DFT results

With hybrid DFT (HSE06), we obtain for BaWO<sub>3</sub> (Pm-3m) a formation energy per atom of -2.30 eV atom⁻¹.

With DFT (LDA), we obtain for CdHgSeTe (Pm) a formation energy per atom of -0.31 eV atom⁻¹.

With rMS-RPBEl, we obtain for CdHg<sub>2</sub>ZnTeS<sub>3</sub> (Cm) (remark: doubtful: it includes the strain energy of another functional's geometry) a formation energy per atom of -0.26 eV atom⁻¹.

Calculations on GaAlB<sub>2</sub>Sb<sub>4</sub> (Cm) with DFT (PBEsol) yield a formation energy per atom of 0.24 eV atom⁻¹.

Calculations on calcium pyroniobate (C2/m) with DFT (PBEsol) yield a formation energy per atom of -3.02 eV atom⁻¹. Experimentally, Ca2Nb2O7 (P21) has a formation enthalpy of -3346 kJ/mol (298.15 K).

Calculations on VTa<sub>3</sub>Nb<sub>2</sub>C<sub>3</sub> (P3m1) with PET-OMat-S (machine-learned potential) yield a formation energy per atom of -0.55 eV atom⁻¹.

With DFT (LDA), we obtain for Ag2Al2SeS3 (C2) a formation energy per atom of -0.77 eV atom⁻¹.

With PET-OMAD-S (machine-learned potential), we obtain for HfTiC<sub>2</sub> (Pmmn) a formation energy per atom of -0.92 eV atom⁻¹.